Simulation summary

| Crystal | Space group | Case | Method | Remark | Result | measured |
|---|---|---|---|---|---|---|
| AgBi2S3F | P21/m, No. 11 | - | GGA-PBEsol | - | energy of formation -0.68 eV per atom | - |
| Pd2Ni | I4/mmm | (001) surface, 5.4 Å film | MEAM (force field) | - | surface energy 1.65 J/m² | - |
| Mg2CdZn5O8 | Pm, No. 6 | - | r²SCAN | - | density 5.169 g/cm³; mean distance to the nearest neighbour 1.981 Å; lattice constant a 5.667 Å; lattice constant b 3.259 Å; lattice constant c 10.88 Å; β of the conventional cell 100.0 ° | - |
| high-temperature tetragonal NbPO5 | - | Sn-for-Nb substitution, 1-in-4 replacement | r²SCAN | - | lattice constant a 6.456 Å; lattice constant c 4.065 Å; mean distance from the doped site to its 5 nearest neighbours 2.030 Å; change in volume per atom 0.226 % | - |
| β-InSe | P63/mmc, No. 194 | Cu-for-In substitution, 1-in-16 replacement | GW (G₀W₀@r2SCAN) | doubtful | calculated widest gap near the Fermi level 0.514 eV; calculated gap between filled and empty levels 0.514 eV | InSe (P63/mmc): band gap 1.34 eV (as the energy of the lowest free exciton, at 17 K, by optical absorption, on a single crystal) |
| Ca2Hf3ZrIr4 | C222, No. 21 | - | MS2 | doubtful: it includes the strain energy of another functional's geometry | energy of formation -0.66 eV per atom | - |
| AgHgF6 | P-1, No. 2 | neutral F vacancy (site 2 of 3), supercell size: 32 atoms | r²SCAN | doubtful: the average over energy may be far from the value at the Fermi level itself, and can even change the other way | density of states within about 0.4 eV of the Fermi level 0.214 states/eV per atom | - |
| Ga2AlBP4 | P3m1 | S substituting for P (next to 1 Al and 3 Ga), 1 in 16 | HSE06 | - | calculated gap between filled and empty levels 0.000 eV | - |
| (10-10) Nb2C surface | P-3m1, No. 164 | 5.4-Å-thick slab | r²SCAN | - | work function 3.32 eV | - |
| (1 0 0) Sr2IrCuO6 surface | I4/m, No. 87 | 8.0-Å-thick slab | r²SCAN | not the ground state | net moment 0.34 μB per atom | - |
| (1 0 0) IrCu surface | C2/m, No. 12 | 17.1-Å-thick slab | LDA | doubtful: it includes the strain energy of another functional's geometry | surface energy 2.64 J/m² | - |
| CaYIr4 | F-43m, No. 216 | - | HSE06 | - | density of states within about 0.4 eV of the Fermi level 0.598 states/eV per atom | - |
| Ru2Ni3Cu2 | R-3m | (11-20) surface, 3.9 Å film | r²SCAN | - | work function 4.29 eV | - |
| Sc2CoAl3 | P63/mmc | - | GGA-PBEsol | without LO-TO splitting | top optical phonon 475 cm⁻¹ | - |
| Ca2Ag6Zn | P-3m1, No. 164 | - | r²SCAN | doubtful | density of states within about 0.2 eV of the Fermi level 0.230 states/eV per atom | - |
| MnAu2Al | P4/mmm, No. 123 | - | r²SCAN | not the ground state | lattice constant a 4.439 Å; lattice constant c 3.296 Å | - |
| V4CP2N | P-3m1, No. 164 | O-for-N substitution, 1-in-4 replacement | GGA-PBEsol | - | density of states within about 0.4 eV of the Fermi level 0.641 states/eV per atom | - |
| (10-10) LuIrAl surface | P-62m, No. 189 | 12.0-Å-thick slab | r2SCAN+SOC | - | density of states within about 0.2 eV of the Fermi level 0.665 states/eV per atom | - |
| (11-20) K4MgCdSn2 surface | P-6m2, No. 187 | 5.2-Å-thick slab | HSE12s | - | calculated band gap 0.52 eV | - |
| Pt2B | P63/mmc, No. 194 | Ga-for-Pt substitution, 1-in-16 replacement | r²SCAN | - | density of states within about 0.4 eV of the Fermi level 0.382 states/eV per atom | - |
| NaCNS | Pnma, No. 62 | P-for-S substitution, 1-in-8 replacement | HSE12s | - | calculated widest gap near the Fermi level 2.809 eV; calculated gap between filled and empty levels 1.502 eV; net spin moment of the cell 1 μB; largest spin moment on one atom 0.204 μB | - |
| FeCo3Ga2 | P-3m1 | Mn substituting for Fe, 16.7% Mn | HSE06 | doubtful: the cell isn't fully relaxed | density of states within about 0.4 eV of the Fermi level 0.255 states/eV per atom; spin polarisation near the Fermi level -14.43 %; net spin moment of the cell 45.27 μB; largest spin moment on one atom 3.893 μB | - |
| InGaSe2 | Pmma | Tl substituting for In, 1 in 8 | PBEsol+D3(BJ) | doubtful: it includes the strain energy of another functional's geometry | substitution energy 0.63 eV | - |
| Mg2Cu3Zn | P63/mmc | - | r²SCAN | - | density of states within about 0.4 eV of the Fermi level 0.332 states/eV per atom | - |